Computed values

With LDA, we obtain for a sheet of HfSTe (space group No. 156) (1 ML) (remark: doubtful) a workfunction of 4.81 eV. With PBEsol, we obtain for Y2SiGeO7 (space group No. 8) an average ε∞ of 3.390 and an orientationally averaged refractive index in the long-wavelength limit of 1.841. With PBE+D3(BJ), we obtain for MoReS2Se2 (space group No. 8) an average volume per atom of 18.2 Å³/atom. With LAK, we obtain for an antimony-for-tin substitution (5-fold site) in LaCu2Sn2 (space group No. 129) (25% Sb doping) a near-Fermi-level density of states (DOS, window half-width ≈ 0.4 eV) of 0.274 states/eV per atom. With r2SCAN, we obtain for In4GaSb3As2 (space group No. 8) a formation energy of -0.27 eV per atom. With revPBE, we obtain for a (110) film of ZrSi2 (slab thickness of about 7 Å) (remark: doubtful) a near-Fermi-level density of states (DOS, window half-width ≈ 0.2 eV) of 0.393 states/eV per atom. With LDA (VWN), we obtain for cubic SrF2 (space group Fm-3m) a conduction-band effective mass of 0.50 m0. With PBEsol, we obtain for a chlorine-for-oxygen substitution (next to 3 Al and 1 Ga) in monoclinic GaAlO3 (16.7% Cl doping) (remark: doubtful: the k-mesh, or the interpolation on it, may be too coarse) a total spin moment per cell of 0.111 μB and a highest spin magnetic moment among all atomic sites of 0.037 μB. Calculations on ScTaB2 (space group No. 31) with PBEsol yield a unit-cell edge length a of 3.133 Å, a b-axis length of 6.423 Å, a lattice parameter c of 4.702 Å, a ρ_calc of 8.686 g/cm³, a mean nearest-neighbour distance of 2.139 Å and a minimum nearest-neighbour distance of 1.852 Å. With PBE, we obtain for a TiCuAl2(100) slab (space group No. 44) (thickness t = 5.5 Å) a near-Fermi-level density of states (DOS, window half-width ≈ 0.2 eV) of 1.135 states/eV per atom. With PBE, we obtain for a TiNbSi4(110) slab (space group No. 22) (thickness t = 6.3 Å) a workfunction of 4.16 eV. With LDA, we obtain for SiH (space group No. 164) a theoretical maximum gap around the Fermi energy of 1.782 eV and a theoretical HOMO-LUMO gap of 1.782 eV. With LDA, we obtain for a zinc-for-indium substitution in Ti2InN MAX phase (25% Zn doping) a near-Fermi-level density of states (DOS, window half-width ≈ 0.4 eV) of 0.494 states/eV per atom. Calculations on Ca2SnGe (space group Amm2) with PET-OMat-S (machine-learned potential) yield a formation energy of -0.64 eV per atom. With RPBE, we obtain for a rutile HfO2(001) slab (thickness t = 8.0 Å) (remark: doubtful: it includes the strain energy of another functional's geometry) a surface energy per unit area of 1.83 J/m2. Calculations on a copper-for-chromium substitution in CrB (space group No. 63) (1 out of 12) with r2SCAN yield a substitution energy E_sub of 1.79 eV. Calculations on a GeSiO4(010) slab (space group No. 14) (thickness t = 4.4 Å) with PBE yield an electron affinity (EA) of 5.61 eV. With PBEsol, we obtain for C14 NbCr2 a formation energy of -0.02 eV per atom. Measurements on NbCr2 (Fd-3m) find a formation enthalpy of -8.701 kJ/mol (drop solution calorimetry). Calculations on the (110) surface of CoNiAl2 (space group P4/mmm) (4.0 Å film) with PBEsol yield a mean nearest-neighbour distance of 2.455 Å, a vertical distance between the film's topmost and bottommost nuclei of 2.188 Å and a minimum nearest-neighbour distance of 2.452 Å. With GLLB-SC, we obtain for a sheet of TlI (space group Cmcm) (2 layers) a theoretical band-gap energy of 3.93 eV. When bulk TlI (Cmcm) is measured, the band gap is 2.8 eV. With PBEsol, we obtain for a TiPtSi2(010) slab (space group No. 11) (thickness t = 5.6 Å) a near-Fermi-level density of states (DOS, window half-width ≈ 0.2 eV) of 0.728 states/eV per atom. Calculations on BaSr2CdFe2O6 (space group Cm) with SevenNet-l3i5 (machine-learned potential) yield an average volume per atom of 15.5 Å³/atom. With PET-MAD-S 1.6 (machine-learned potential), we obtain for a Pb5S4Se(100) slab (space group No. 12) (thickness t = 6.2 Å) a surface energy per unit area of 0.47 J/m2. Calculations on a neutral sodium vacancy defect in NaCu2 (space group No. 227) (48-atom simulation cell) with LDA yield a near-Fermi-level density of states (DOS, window half-width ≈ 0.4 eV) of 0.261 states/eV per atom.